Computed values

PbMgSeTe [P3m1], at 1.5 GPa by CHGNet 0.3.0 (machine-learned potential) → volume 32.6 Å³/atom
Sr2HfTiO6 [#38], -1% uniaxial deformation along [010] by SevenNet-0 (machine-learned potential) → volume 13.4 Å³/atom
K4PtNi [#166], +2% uniaxial deformation along [1-100] by PET-OMat-S (machine-learned potential) → volume 38.6 Å³/atom
SrCdPb2S6 [#121] by SevenNet-l3i5 (machine-learned potential) → volume 28.1 Å³/atom
PbCd2F6 [#139] by GGA-PBEsol → volume 14.6 Å³/atom
ZnCdTe2 [#115] by GGA-PBEsol (remark: doubtful) → volume 30.7 Å³/atom
L21 LuCu2In, 10 GPa by PET-MAD-S 1.6 (machine-learned potential) → volume 15.7 Å³/atom [measured: LuCu2In (Fm-3m) at ambient pressure: volume = 17.24 Å³/atom (diffraction)]
HfZr2TiO8 [#25] by PET-OMat-S (machine-learned potential) → volume 11.1 Å³/atom
beta-indium monoselenide by vdW-DF-cx → volume 29.6 Å³/atom
Sb [Fm-3m] by PBEsol+SOC → volume 26.3 Å³/atom [measured: volume = 24.49 Å³/atom (diffraction)]
CrNi3Tl2Se4 [#115], -1% uniaxial deformation along [001] by GGA-PBE → volume 21.6 Å³/atom
Si2GeO6 [C222], -1% biaxial strain in the (010) plane by PET-MAD-S 1.6 (machine-learned potential) → volume 14.4 Å³/atom
Sc2In2Al3N7 [R3m], -1.5% biaxial strain in the (0001) plane by SevenNet-0 (machine-learned potential) → volume 10.4 Å³/atom
sodium lanthanum titanate [#123], +2% (110) biaxial strain by r²SCAN → volume 12.0 Å³/atom
BaPbZr2O6 [#25], +1% uniaxial deformation along [001] by PET-OMat-S (machine-learned potential) → volume 15.2 Å³/atom
VHfZrNbO8 [#82], 3 GPa by r2SCAN+D3(BJ) → volume 10.5 Å³/atom